## Hg1 S4 Zn3 [Cm], at 1 GPa
HSE06 results
atomic volume: 21.1 Å^3/atom

## Hg1 Sc2 Se2 Te2 [C2], +1.5% biaxial strain in the (001) plane
LDA results
E$_{strained}$ − E$_{unstrained}$: 1.868 meV atom⁻¹
average in-plane stress (σ$_{xx}$ + σ$_{yy}$)/2 (tensile > 0): 0.662 GPa

## Ge3 Si1 Ti1 W1 [C2]
PBEsol results
lowest ω$_{opt}$(Γ) (< 0 if imaginary): 109.2 1/cm
λ: 0.543
electron MFP at 300 K: 4.397 nm

## Mg2 O3 Zn1 [Immm]
SevenNet-0 (machine-learned potential) results
atomic volume: 9.8 Å^3/atom

## Cd1 S2 Sn1 [P3m1]
HSE06 results
atomic volume: 25.9 Å^3/atom

## Mg1 S5 Zn4 [I$\bar{4}$m2]
PET-MAD-S 1.6 (machine-learned potential) results
bulk modulus B: 72 GPa

## orthorhombic silicon disulfide [Ibam]
LDA results
remark: doubtful: it relaxed to a cell whose proportions differ from the given one's by over 8%; without LO-TO splitting
highest-frequency Γ mode without LO–TO splitting: 622 1/cm
lab value: highest zone-centre phonon 630 cm⁻¹ (bulk chain structure of edge-sharing tetrahedra, Raman)

## Mg1 Mn2 Se2 Te1 [Imm2]
LDA results
remark: not the ground state; doubtful: the gap is so narrow that the bands may be inverted
CBM effective mass: 2.07 m_e

## Zn4S3Se [Pmn21]
M06-2X results
calculated E$_{gap}$: 6.04 eV

## Au2 Cl3 Na1 [I4/mmm]
HSE06 results
remark: doubtful: it relaxed to a cell whose proportions differ from the given one's by over 8%
calculated E$_{gap}$: 2.64 eV

## Al3 Co1 Ge2 Sc3 [P$\bar{6}$2m]
HSE06 results
DOS near E$_F$ (about ±0.2 eV): 0.224 states/eV per atom

## Ca2PF [Pmmn]
LDA results
remark: doubtful
orientationally averaged electronic relative permittivity ε$_r$,∞: 6.863
direction-averaged n(0): 2.620

## CoPt3 [Pm-3m], +2.4% shear strain between [110] and [001]
MEAM (force field) results
E$_{strained}$ − E$_{unstrained}$: 2.401 meV atom⁻¹
σ$_{shear}$: 2.236 GPa

## Al3 Ga3 P2 Sb4 [P3m1]
revPBE0 results
calculated E$_{gap}$: 0.76 eV

## Li3TeH [Pm-3m]
PBEsol results
atomic volume: 14.3 Å^3/atom

## Al2 Ni1 Rh1 [P3m1]
OFR2 results
DOS near E$_F$ (about ±0.2 eV): 0.614 states/eV per atom
average band velocity magnitude at E$_F$: 3.908 10⁵ m/s